DFT results

[DFT-r2SCAN] CoLi4O3 (Cc, No. 9): largest atomic spin magnetic moment = 2.520 μ_B
[DFT-PBE] Mn4SeTe3 (P-6m2, No. 187): largest atomic spin magnetic moment = 4.035 μ_B
[DFT-r2SCAN] CsF6MnZn (Imma, No. 74): largest atomic spin magnetic moment = 3.740 μ_B
[revPBE] LiNbO3-type FeO3Ti, under an applied pressure of 5 GPa: largest atomic spin magnetic moment = 3.665 μ_B [experiment: FeO3Ti (R-3) at ambient pressure: ordered moment 4 μB (for Fe, approximate, neutron diffraction)]
[DFT-r2SCAN] Al2Co3GeO8 (Imm2, No. 44), uniaxial strain ∥ [100]: -2.25%: largest atomic spin magnetic moment = 2.420 μ_B
[SCAN] MoOS (F-43m, No. 216): largest atomic spin magnetic moment = 1.777 μ_B
[DFT-PBE] Al4Ca3Ni8 (P6_3mc, No. 186): largest atomic spin magnetic moment = 0.000 μ_B
[PBE+U] ilmenite-type MnO3Sn: largest atomic spin magnetic moment = 4.640 μ_B
[r²SCAN+rVV10] VMoS2Se2 (P-6m2), +2.4% biaxial strain in the (0001) plane: largest atomic spin magnetic moment = 1.094 μ_B
[DFT (LDA)] MnO6PbTi2 (R3, No. 146): largest atomic spin magnetic moment = 4.457 μ_B
[DFT-r2SCAN] AgNi2O4Sb (P4/nmm, No. 129): largest atomic spin magnetic moment = 1.330 μ_B
[DFT (LDA)] S4SbV (P-6m2, No. 187), magnetic moments reversed on every other (10-10) plane: largest atomic spin magnetic moment = 0.001 μ_B
[DFT-PBE] rhombohedral Cr2Se3, (0001)-plane biaxial strain: -1.2%: largest atomic spin magnetic moment = 2.897 μ_B, strain energy Es = 2.458 meV per atom, avg. in-plane stress (+ = tension) = -1.394 GPa [experiment: unstrained Cr2Se3 (R-3): ordered moment 2.6 μB (for Cr, 6.5 K, quoted from the magnetic structure study of Adachi et al.)]
[PBE+U] α-Cl3Gd2N: largest atomic spin magnetic moment = 6.860 μ_B
[DFT-PBEsol] Ce2O6ScY (P3m1, No. 156): largest atomic spin magnetic moment = 0.889 μ_B
[PBE+U] NiZnTe3O8 (C2): largest atomic spin magnetic moment = 1.800 μ_B
[PBE+U] CsKCoF5 (Cmcm): largest atomic spin magnetic moment = 3.200 μ_B
[PBE+U] CdO4TlV (Cmcm, No. 63): largest atomic spin magnetic moment = 0.000 μ_B
[DFT-PBE] YCrO3 (R-3c): largest atomic spin magnetic moment = 2.629 μ_B [experiment: YCrO3 (Pnma): ordered moment 2.96 μB (for Cr, 4.2 K)]
[DFT-PBE] HgMnTe2 (Cm, No. 8), in the CdMnTe2 lattice: largest atomic spin magnetic moment = 4.636 μ_B
[PBE+U] Na2MnV2O7 (P-421m): largest atomic spin magnetic moment = 4.550 μ_B
[DFT-PBEsol] CeZn5 (P6/mmm, No. 191), +2.4% (11-20) biaxial strain, out-of-plane dimension fixed: largest atomic spin magnetic moment = 0.562 μ_B, strain energy Es = 10.32 meV per atom, avg. in-plane stress (+ = tension) = 4.325 GPa
[DFT-r2SCAN] CoLi2NiO4 (I-4m2, No. 119) (remark: doubtful): largest atomic spin magnetic moment = 1.379 μ_B
[DFT-PBEsol] TiVP4O14 (P1): largest atomic spin magnetic moment = 0.985 μ_B